{"compound": "tetragonal Ti2CuIn", "space_group": "No. 123", "method": "GGA-PBEsol", "density [g/cm³]": 7.097, "mean distance to the nearest neighbour [Å]": 2.779, "lattice constant a [Å]": 3.930, "lattice constant c [Å]": 4.152, "mean distance from the Cu site to its 12 nearest neighbours [Å]": 2.832}
{"compound": "orthorhombic ordered InAs0.25Sb0.75", "space_group": "No. 25", "system": "+2% biaxial strain in the (001) plane", "method": "LDA", "computed band gap [eV]": 0.00}
{"compound": "trigonal AlSbSiS", "space_group": "No. 156", "method": "r²SCAN+rVV10", "volume [Å³ per atom]": 25.6}
{"compound": "rhombohedral In5Al2As4P3", "space_group": "No. 160", "method": "r²SCAN", "computed band gap [eV]": 0.76}
{"compound": "calcite-type MgCO3", "system": "at 15 GPa", "method": "PET-OMAD-S (machine-learned potential)", "remark": "without LO-TO splitting", "top optical phonon [cm⁻¹]": 1500, "measured": "MgCO3 (R-3c) at ambient pressure: highest zone-centre phonon = 1446 cm⁻¹ (single crystal, Raman)"}
{"compound": "MgCu2SnSe4", "space_group": "I-4", "method": "r²SCAN", "volume [Å³ per atom]": 24.0}
{"compound": "KAlS2", "space_group": "R-3m", "method": "HSE", "lowest optical phonon at the zone centre (negative if imaginary) [cm⁻¹]": 115.6}
{"compound": "monoclinic Ba2LaNbO6", "space_group": "No. 12", "method": "r²SCAN+D3(BJ)", "energy of formation [eV per atom]": -3.34}
{"compound": "Cs2ZrCl6", "space_group": "P-3m1", "system": "+0.5% uniaxial strain along [1-100]", "method": "HSE12+SOC", "lowest optical phonon at the zone centre (negative if imaginary) [cm⁻¹]": 35.08}
{"compound": "Ba3SrTaNbO9", "space_group": "P3m1", "method": "HSEsol", "computed band gap [eV]": 4.66}
{"compound": "CaO3", "space_group": "Aea2", "method": "r²SCAN", "lowest optical phonon at the zone centre (negative if imaginary) [cm⁻¹]": 86.34}
{"compound": "TiW3S5Te3", "space_group": "P3m1", "method": "SCAN", "remark": "doubtful: it includes the strain energy of another functional's geometry", "energy of formation [eV per atom]": -0.62}